Computed values

According to HSE06 hybrid DFT, Pb$_{2}$HgO$_{2}$I$_{2}$ [C2/m, No. 12] has a calculated minimum direct band gap of 2.861 eV.

At the GW (G0W0@HSE06) level, wurtzite gallium phosphide [P6$_{3}$mc, No. 186] (-2.25% biaxial strain in the (11-20) plane) shows a calculated minimum direct band gap of 2.309 eV. When GaP (P63mc) is measured, the band gap is 2.19 eV (nanostructure, film, 10 K, photoluminescence excitation).

According to RS-DDH, SrZn$_{2}$O$_{3}$ [Immm, No. 71] (-4.5% biaxial strain in the (001) plane) has a calculated minimum direct band gap of 4.095 eV.

At the mBJ level, CaPbTi2O6 [Amm2] shows a calculated minimum direct band gap of 2.923 eV.

According to GW (G0W0@r²SCAN), RbK₂ReO₄ [No. 82] has a calculated minimum direct band gap of 4.875 eV.

At the HSE06 hybrid DFT level, wurtzite cadmium sulfide (-2% uniaxial strain along [0001]) shows a calculated minimum direct band gap of 2.243 eV. Experimentally, unstrained CdS (P63mc) has a band gap of 2.4 eV (bulk).

According to HSE06 hybrid DFT, ordered Ge$_{0.5}$Si$_{2}$Sn$_{0.5}$C$_{2}$ [I$\bar{4}$, No. 82] (+1.5% uniaxial strain along [001], other dimensions held) has a calculated minimum direct band gap of 1.811 eV.

At the PBEsol+D3(BJ) level, AlTe [R-3m] (started as R-3m) shows a calculated minimum direct band gap of 1.366 eV.